* orthorhombic Li2ClI [Amm2, no. 38]: DFT (LDA) V/N 22.5 Å3/atom
* rhombohedral Pb3Ge3WO12 [R3, no. 146], -1% (0001) biaxial strain: PET-OMat-S (machine-learned potential) V/N 17.9 Å3/atom
* half-Heusler YNiBi [F-43m]: r2SCAN+rVV10 V/N 22.1 Å3/atom
* orthorhombic SiGe [Pmma, no. 51]: BLYP V/N 23.2 Å3/atom
* hcp lanthanum [P6_3/mmc, no. 194]: PET-OMat-S (machine-learned potential) V/N 37.6 Å3/atom [measured: La (Fm-3m): volume 37.30 Å³/atom (diffraction)]
* trigonal MgCdS2 [P3m1, no. 156]: DFT-PBE V/N 24.6 Å3/atom
* monoclinic YSc2AlN4 [Cm, no. 8], -1% (001) biaxial strain: DFT-PBEsol V/N 11.3 Å3/atom
* Li2VSe2 [Fmm2]: PET-OMat-S (machine-learned potential) V/N 20.7 Å3/atom
* monoclinic Sc4GaN5 [C2/m, no. 12]: DFT-PBEsol V/N 10.8 Å3/atom
* GaBN2 [P3m1]: DFT (LDA) V/N 8.6 Å3/atom
* tetragonal molybdenum diarsenide (MoAs2) [I4/mmm, no. 139]: vdW-DF-C09 V/N 16.3 Å3/atom [measured: MoAs2 (C2): volume 16.77 Å³/atom (diffraction)]
* tetragonal Fe2Pt3Co3 [P4mm, no. 99], +0.8% (001) biaxial strain: EAM (force field) V/N 12.4 Å3/atom